Calculated properties

## MgCdRh8Zn4Sn2 [I4/mmm]
optPBE-vdW results
calculated bandgap: 0.00 eV

## Al8SiCN4S2 [Amm2], -3% uniaxial strain along [100]
DFT-r2SCAN results
calculated bandgap: 0.00 eV

## TiCaGe2O7 [C2, #5], (001) in-plane biaxial strain of +1%, no out-of-plane cell relaxation
vdW-DF-C09 results
calculated bandgap: 3.10 eV

## AlGa6N3As4 [Imm2, #44], under +2.25% shear between [010] and [001]
DFT-HSE06 results
calculated bandgap: 0.42 eV

## CBrAs [R3m, #160], (0001)-plane biaxial strain: -0.5%
HSE06+D3 results
calculated bandgap: 3.97 eV

## WSSe [Pm, #6]
HSE06@PBE results
calculated bandgap: 1.39 eV
lab value: WSSe (P3m1): optical gap 1.9 eV (film, 1 layer, 0 K, photoluminescence)

## PbGeP2 [I-42d, #122]
DFT-HSE06 results
calculated bandgap: 0.29 eV

## ScCuSeTe [R3m, #160]
DFT-PBEsol results
remark: doubtful: the gap is so narrow that the bands may be crossed or inverted
calculated bandgap: 0.10 eV

## Sn3In5AuNi3 [Cm, #8]
HSE03 results
calculated bandgap: 0.00 eV

## Mo4SeTe7 [P3m1]
rev-vdW-DF2 results
calculated bandgap: 0.46 eV

## B2Al4As5P [P3m1, #156]
evGW0@r2SCAN results
calculated bandgap: 1.26 eV

## carbon diselenide [P42/mnm, #136], under an applied pressure of 2 GPa
DD-r2SCANH results
calculated bandgap: 2.70 eV